First-principles data

Calculations on As4BeSi2Sr (I-4) with r2SCAN+rVV10 yield a theoretical lowest direct band-gap energy E_dir of 0.188 eV.

With hybrid DFT (HSE06), we obtain for AlAs2In3P2 (Amm2) (+1.5% [001] uniaxial strain, lateral dimensions fixed) a theoretical lowest direct band-gap energy E_dir of 1.172 eV, a strain energy per atom of 1.766 meV per atom and a stress along the uniaxial loading direction (positive for tension) of 1.467 GPa.

With DD-r2SCANH, we obtain for indium vanadate-III (ε_[100] = -1.6%, uniaxial) a theoretical lowest direct band-gap energy E_dir of 5.931 eV.

Calculations on Ca2MgPAs (Cmc21) (+2.4% biaxial strain in the (010) plane, other dimensions held) with DFT (r2SCAN) yield a theoretical lowest direct band-gap energy E_dir of 1.910 eV.

With hybrid DFT (HSE06), we obtain for Ba3SrTa2O9 (P-3m1) (+1.2% biaxial strain in the (10-10) plane) a theoretical lowest direct band-gap energy E_dir of 5.079 eV, a strain energy per atom of 2.416 meV per atom and a mean in-plane stress σ∥ (positive = tensile) of 2.023 GPa.

With hybrid DFT (HSE06), we obtain for Mg3O4Zn (C2/m) (ε_biax = +1.6% in the (010) plane) a theoretical lowest direct band-gap energy E_dir of 5.316 eV.

Calculations on GaIn2N5Y2 (R-3m) (ε_biax = -0.75% in the (10-10) plane) with r2SCANh yield a theoretical lowest direct band-gap energy E_dir of 2.528 eV, a strain energy per atom of 1.331 meV per atom and a mean in-plane stress σ∥ (positive = tensile) of -2.324 GPa.

In the lab, unstrained SiC (3C, F-43m) shows a smallest direct gap of 5.8 eV (X5v-X1c critical point transition, assigned with band calculation, reflectivity). With B1WC, we obtain for wurtzite silicon carbide (+1.6% [1-100] uniaxial strain, lateral dimensions fixed) a theoretical lowest direct band-gap energy E_dir of 4.911 eV.

When unstrained CdSe (sphalerite, F-43m) is measured, the band gap is 1.7 eV (300 K, direct). Calculations on zinc-blende CdSe (F-43m) (+2% biaxial strain in the (110) plane, other dimensions held) with PBE0 yield a theoretical lowest direct band-gap energy E_dir of 1.728 eV.

With hybrid DFT (HSE06), we obtain for BSi2As (I-42d) (-0.5% biaxial strain in the (100) plane) a theoretical lowest direct band-gap energy E_dir of 0.569 eV, a strain energy per atom of 0.609 meV per atom and a mean in-plane stress σ∥ (positive = tensile) of -1.215 GPa.

Calculations on Rb4KH5 (R-3m) (on the lattice of Cs4KH5) with hybrid DFT (HSE06) yield a theoretical lowest direct band-gap energy E_dir of 3.949 eV.

With DFT (PBEsol), we obtain for Mg3BN3 (P4/mmm) (+1.2% uniaxial strain along [001]) a theoretical lowest direct band-gap energy E_dir of 0.470 eV.

With GW (G0W0 from PBEsol), we obtain for GaAlN2 (Cm) a theoretical lowest direct band-gap energy E_dir of 4.349 eV.

With revM11, we obtain for PbPtS3Se (C2/m) a theoretical lowest direct band-gap energy E_dir of 4.603 eV.

With DFT (PBEsol), we obtain for thallium(I) orthoborate (P6_3/m) a theoretical lowest direct band-gap energy E_dir of 1.426 eV.

With HSEsol, we obtain for Mg5SeTe4 (I-4m2) (ε_biax = -1% in the (001) plane) a theoretical lowest direct band-gap energy E_dir of 2.927 eV.

Experimentally, Sc0.20Al0.80N (wurtzite, P63mc) has a band gap of 5.4 eV (film, optical absorption). Calculations on Al4N5Sc (I-4m2) (ε_[100] = -0.75%, uniaxial) with hybrid DFT (HSE06) yield a theoretical lowest direct band-gap energy E_dir of 3.796 eV.

Calculations on GaInNa2Se4 (I-4) with AM05+SOC yield a theoretical lowest direct band-gap energy E_dir of 1.607 eV.

With B1WC, we obtain for CsRbThSnS4 (P2/m) a theoretical lowest direct band-gap energy E_dir of 2.457 eV.

Experiment gives ZnSnP2 (I-42d) at ambient pressure a band gap of 1.45 eV (298 K). Calculations on chalcopyrite zinc tin phosphide (at 3 GPa) with hybrid DFT (HSE06) yield a theoretical lowest direct band-gap energy E_dir of 1.923 eV.

Experimentally, unstrained N2SiSr (P21/c) has a band gap of 4.2 eV (powder, diffuse reflectance). With DFT (PBEsol), we obtain for N2SiSr (I-42d) (keeping the SrGeN2 lattice) a theoretical lowest direct band-gap energy E_dir of 3.095 eV.

Calculations on In5NP4 (I-4) with hybrid DFT (HSE06) yield a theoretical lowest direct band-gap energy E_dir of 0.932 eV.

Calculations on Ba2HfS4 (I4/mmm) with DFT (r2SCAN) yield a theoretical lowest direct band-gap energy E_dir of 1.327 eV.

Calculations on lithium zinc antimonide (F-43m) with DFT (r2SCAN) yield a theoretical lowest direct band-gap energy E_dir of 1.239 eV.